DFT results

With PBE, we obtain for AlLa$_3$B [Pm$\bar{3}$m, No. 221] a bulk elastic modulus of 45 GPa.
With PBE, we obtain for Al$_2$PBi [R3m, No. 160] a density of states N(E) averaged over approximately E$_F$ ± 0.2 eV of 0.050 states/eV per atom.
With GFN1-xTB (tight binding), we obtain for Ge$_5$Sn$_7$ [P3m1, No. 156] (remark: without LO-TO splitting) an ω$_{max}$(Γ) of 238 cm⁻¹.
Calculations on Ti$_4$CN$_3$ [R$\bar{3}$m, No. 166] (-4.5% (0001) biaxial strain, out-of-plane dimension fixed) with PBE yield a density of states N(E) averaged over approximately E$_F$ ± 0.2 eV of 0.330 states/eV per atom, a strain-induced change in total energy of 90.92 meV/atom and a mean in-plane normal stress in the tension-positive convention of -36.50 GPa.
Calculations on Mo$_3$RuSi$_8$ [Cmmm, No. 65] with PBEsol yield a longest Si–X distance (X = first-shell neighbor) of 2.588 Å.
With PBE, we obtain for Al$_3$SbAs$_2$ [P3m1, No. 156] a formation energy from the elements of -0.35 eV per atom.
With PET-OMat-S (machine-learned potential), we obtain for ordered Sn$_{0.5}$Ge$_{0.5}$Se [R$\bar{3}$m, No. 166] (under uniaxial strain of +3.6% in the [11$\bar{2}$0] direction) a volume of 25.5 Å³ per atom.
With PBEsol, we obtain for Ti$_2$LaKO$_6$ [Amm2, No. 38] (in the KLaZr$_2$O$_6$ lattice) a mean nearest-neighbour distance of 2.038 Å and a ⟨d$_{NN}$⟩ (Ti site, 6-fold coordination) of 2.087 Å.
Calculations on AgIO$_3$ [P6$_3$, No. 173] with PBEsol yield a formation energy from the elements of -0.32 eV per atom. In the lab, AgIO3 (Pca21) shows a formation enthalpy of -40.9 kcal/mol (298 K).
Calculations on W2Mo3 [Fmmm] with PBEsol yield a volume of 15.5 Å³ per atom.
Calculations on Cr$_3$Mo [Cmmm, No. 65] with PBE yield a density of states N(E) averaged over approximately E$_F$ ± 0.2 eV of 0.746 states/eV per atom and a Fermi velocity averaged over the Fermi surface of 4.844 10⁵ m/s.
With PBEsol, we obtain for HCrO$_2$ [Pm, No. 6] (under uniaxial strain of +2.4% in the [001] direction) a longest Cr–X distance (X = first-shell neighbor) of 1.997 Å and an avg. transverse strain ε$_T$ of -0.698 %.
Calculations on B1 HfN with revPBE yield a density of states N(E) averaged over approximately E$_F$ ± 0.2 eV of 0.317 states/eV per atom and a Fermi velocity averaged over the Fermi surface of 10.51 10⁵ m/s.
With PBE, we obtain for Bi$_2$InAg [Immm, No. 71] a longest Bi–X distance (X = first-shell neighbor) of 3.541 Å.
With PBE+D3(BJ), we obtain for ordered MoSe$_{1.5}$Te$_{0.5}$ [P$\bar{3}$m1, No. 164] a calculated density of 7.445 g/cm^3, a mean nearest-neighbour distance of 2.560 Å, a length of lattice vector a of 3.327 Å and a c-axis lattice parameter of 25.89 Å.
With r2SCAN, we obtain for cubic perovskite HfCaO$_3$ [Pm$\bar{3}$m, No. 221] (under 8 GPa) (remark: doubtful) a hole eff. mass (directional harmonic avg.) of 1.232 m_0.
Calculations on Au$_2$Th [P6/mmm, No. 191] with rVV10 yield a density of states N(E) averaged over approximately E$_F$ ± 0.2 eV of 0.638 states/eV per atom and a Fermi velocity averaged over the Fermi surface of 4.790 10⁵ m/s.
Calculations on YAsGa4Al2N8 [I-4m2] (on the lattice of YScGa4Al2N8) with PBE yield a mean nearest-neighbour distance of 1.965 Å and a ⟨d$_{NN}$⟩ (As site, 4-fold coordination) of 2.150 Å.
With LAK, we obtain for AlGa$_2$N$_2$Sb [P3m1, No. 156] (remark: doubtful: it includes the strain energy of another functional's geometry) a formation energy from the elements of -0.46 eV per atom.
Calculations on Co$_3$RuSi$_8$ [R$\bar{3}$m, No. 166] (under uniaxial strain of +2.4% in the [1$\bar{1}$00] direction) with PET-OMat-S (machine-learned potential) yield a volume of 13.5 Å³ per atom.
Calculations on fluorite-type ScH$_2$ (+1% (001) biaxial strain) with PBEsol (remark: without LO-TO splitting) yield an ω$_{max}$(Γ) of 1199 cm⁻¹.
Calculations on ordered Cs$_{0.5}$K$_{0.5}$Br [P$\bar{3}$m1, No. 164] (-0.75% (0001) biaxial strain) with PBEsol yield an ε$_s$ of 5.7.
With PBE, we obtain for ordered Sn$_{0.1}$Si$_{0.4}$Ge$_{0.5}$ [I$\bar{4}$m2, No. 119] (remark: doubtful: it includes the strain energy of another functional's geometry) a formation energy from the elements of 0.07 eV per atom.
Calculations on Cd$_2$MgPAs [P3m1, No. 156] with PBEsol yield a formation energy from the elements of -0.22 eV per atom.
With HSE06@PBE, we obtain for NaK$_2$Cl$_3$ [P3m1, No. 156] (P3m1-ordered, unlike-pair fraction 33%) a computed band-gap energy of 6.23 eV.
Calculations on Ni$_3$Fe$_2$Mn [P4/mmm, No. 123] (-1% (001) biaxial strain) with MACE-MPA-0 (machine-learned potential) yield a strain-induced change in total energy of 1.295 meV/atom and a mean in-plane normal stress in the tension-positive convention of -1.862 GPa.
With r2SCAN, we obtain for CrMoO$_6$ [Amm2, No. 38] an electron band mass of 0.96 m_0.
Calculations on a sheet of PdPtS$_4$ (in-plane strain: -1.5%, biaxial) with PBE yield a CBM depth below vacuum of 5.06 eV.
Calculations on SnZr$_2$Ba$_3$O$_9$ [P4/mmm, No. 123] with r2SCAN (remark: doubtful: it includes the strain energy of another functional's geometry) yield a formation energy from the elements of -3.28 eV per atom.
With HSE06+D3(BJ), we obtain for Be$_2$KBO$_3$F$_2$ [R$\bar{3}$c, No. 167] a computed band-gap energy of 8.05 eV. In the lab, Be2KBO3F2 (R32) shows an optical gap of 9.7 eV (7 K, lowest).
Calculations on Si2CO6 [C2] (+2.4% uniaxial strain along [010], other dimensions held) with HSE06@PBE yield a computed lowest direct bandgap of 8.429 eV.
Calculations on Pb$_6$SiO$_8$ [P6$_3$mc, No. 186] with MACE-MPA-0 (machine-learned potential) yield a volume of 21.2 Å³ per atom.